DFT results

Task: estimate the AM05 result for InGeI3 in Cmcm, #63.
Answer: computed largest eigenvalue gap in the neighborhood of the Fermi level 1.533 eV and computed energy gap between occupied and unoccupied states 1.533 eV

Q: What does HSE12s+SOC give for the point defect Zn_Cd (site 4 of 6) in Cd6HgSe7 in R3m, #160 (1 of 18 replaced)?
A: The computed largest eigenvalue gap in the neighborhood of the Fermi level is 0.990 eV and the computed energy gap between occupied and unoccupied states is 0.990 eV.

Task: estimate the HSE06 result for Pb3ZrTi2O9 in Pm, #6.
Answer: computed largest eigenvalue gap in the neighborhood of the Fermi level 3.324 eV and computed energy gap between occupied and unoccupied states 3.324 eV

Task: estimate the HSE06 result for the point defect Ba_Sr in strontium orthostannate in P42/ncm, #138 (1 of 8 replaced).
Answer: computed largest eigenvalue gap in the neighborhood of the Fermi level 4.565 eV and computed energy gap between occupied and unoccupied states 4.565 eV
Experiment gives undoped Sr2SnO4 (Cmce) an optical gap of 4.6 eV (roughly, at an unstated temperature, by optical absorption).

Q: What does HSE06 give for the point defect O_N (site 2 of 8) in ordered Sc0.5In0.5N in R3m, #160 (1 of 24 replaced) (remark: doubtful: the k-mesh, or the interpolation on it, may be too coarse)?
A: The computed largest eigenvalue gap in the neighborhood of the Fermi level is 1.695 eV.

Q: What does HSE06 give for ordered InP0.5Sb0.5 in Pm, #6?
A: The computed largest eigenvalue gap in the neighborhood of the Fermi level is 0.300 eV and the computed energy gap between occupied and unoccupied states is 0.300 eV.

Task: estimate the HSE06 result for the point defect O_S in CZTS in I-4, #82 (1 of 16 replaced).
Answer: computed largest eigenvalue gap in the neighborhood of the Fermi level 1.294 eV and computed energy gap between occupied and unoccupied states 1.294 eV

Q: What does HSE06+D3(BJ) give for the point defect F_i[0] in Mg2VI6 in P-31m, #162 (supercell of 27 atoms) (remark: doubtful)?
A: The computed largest eigenvalue gap in the neighborhood of the Fermi level is 0.923 eV.

Q: What does HSE06 give for Na substituting for Sn in Sn2TiO4 in P42/mbc (1 in 8)?
A: The computed largest eigenvalue gap in the neighborhood of the Fermi level is 1.536 eV and the computed energy gap between occupied and unoccupied states is 0.000 eV.
When Sn2TiO4 (P42/mbc) is measured, the optical gap is 1.5 eV (roughly, the onset of the photovoltage, at an unstated temperature, by surface photovoltage spectroscopy, on a powder).

Q: What does PBEsol give for the point defect C_N (3-fold site) in Hf3N2O3 in Cmc21, #36 (1 of 8 replaced)?
A: The computed largest eigenvalue gap in the neighborhood of the Fermi level is 2.094 eV and the computed energy gap between occupied and unoccupied states is 0.354 eV.

Q: What does r2SCANh give for filled skutterudite ThFe4P12?
A: The computed largest eigenvalue gap in the neighborhood of the Fermi level is 1.170 eV and the computed energy gap between occupied and unoccupied states is 1.170 eV.

Q: What does HSE06 give for the point defect Mn_Cr in NaCrSe2 in P-3m1, #164 (1 of 9 replaced)?
A: The computed largest eigenvalue gap in the neighborhood of the Fermi level is 1.040 eV, the computed energy gap between occupied and unoccupied states is 0.528 eV, the total spin moment per cell is 28 μ_B and the highest spin moment of any atom is 4.177 μ_B.